Calculated properties

TiGeO4 in P-4m2 | PBEsol | volume: 10 Å3/atom
W2MoCrN4 in #189 | PET-OMat-S (machine-learned potential) | volume: 10 Å3/atom
Cu2ZnSnSe2Te2 in #5, +2.25% uniaxial strain parallel to [001] | PET-MAD-S 1.6 (machine-learned potential) | volume: 26 Å3/atom
epsilon-In2S3 | HSE06 | volume: 22 Å3/atom [measured: volume 21.83 Å³/atom (diffraction)]
ZrW2C2 in #71 | AM05 | volume: 13 Å3/atom
NaCaTiBiO6 in #216 | PBEsol | volume: 13 Å3/atom
Pb2MgCdSn2Se6 in #5, under biaxial strain of -1% in the (010) plane | r2SCAN | volume: 26 Å3/atom
Cd2SeTe in #115 | PBEsol | volume: 31 Å3/atom
Co4NiPt4Cu in #8, at a pressure of 1.5 GPa | EAM (force field) | volume: 12 Å3/atom
Sc2CoGaGe in C2/m, -1.5% uniaxial strain along [100] | PBEsol | volume: 17 Å3/atom
Rh5Al3 in Cmmm, -1% biaxial strain in the (010) plane | HSE12 | volume: 13 Å3/atom
SnSe2 in #166 | vdW-DF-cx | volume: 26 Å3/atom [measured: SnSe2 (P-3m1): volume 25.74 Å³/atom (diffraction)]